Q: What does HSE06 give for NiSn (P21/m) (on the lattice of CuSn)?
A: The calculated band gap is 0.00 eV.

Q: What does SCAN give for CaPdCuGa2 (I-4m2, tetragonal) (remark: doubtful: it includes the strain energy of another functional's geometry)?
A: The formation energy is -0.57 eV per atom.

Experiment gives unstrained ZrC (Fm-3m) a volume of 12.98 Å³/atom (298 K, diffraction).
Task: estimate the CHGNet 0.3.0 (machine-learned potential) result for rock-salt zirconium carbide (+2% [111] uniaxial strain).
Answer: volume 13.3 Å³ per atom

Q: What does mBEEF give for CdPbSSe (P-6m2, hexagonal)?
A: The volume is 25.2 Å³ per atom.

Task: estimate the r2SCAN result for TaIrRhZn (Imm2).
Answer: lattice constant a 4.097 Å, lattice constant b 4.101 Å, lattice constant c 6.984 Å, density 15.32 g/cm³, mean distance to the nearest neighbour 2.692 Å and mean distance from Ta to its 12 nearest neighbours 2.761 Å

Task: estimate the HSEsol result for Co2P2SeS (P21, monoclinic).
Answer: transverse speed of sound in a polycrystal 4.867 km/s and elastic Debye temperature 672.5 K

Task: estimate the HSE06 result for ReAlB4 (P6/mmm).
Answer: bulk modulus 268 GPa

Q: What does optB88-vdW give for Ba3MgO (Pm-3m, cubic)?
A: The Poisson's ratio (Hill average) is 0.313, the longitudinal speed of sound in a polycrystal is 3.261 km/s, the transverse speed of sound in a polycrystal is 1.701 km/s and the elastic Debye temperature is 174.5 K.

When AgCl (Fm-3m) is measured, the electronic permittivity is 4.04 (NaCl type) and the refractive index is 2.071 (cubic, 293 K).
Q: What does r2SCAN give for B1 silver chloride?
A: The mean electronic relative permittivity is 4.524, the long-wavelength refractive index (mean over directions) is 2.127 and the birefringence (extraordinary less ordinary index) is 0.000.

Task: estimate the r²SCAN0 result for ScPdAs (F-43m).
Answer: calculated smallest direct gap 1.859 eV

Task: estimate the LC-ωPBE result for AgHS (Aem2) (+0.75% biaxial strain in the (100) plane).
Answer: calculated smallest direct gap 8.684 eV

When CdZn3O4 (alloy, P63mc) is measured, the band gap is 2.46 eV (film, near-band-edge luminescence).
Task: estimate the HSE06 result for CdZn3O4 (Amm2, orthorhombic).
Answer: calculated band gap 1.92 eV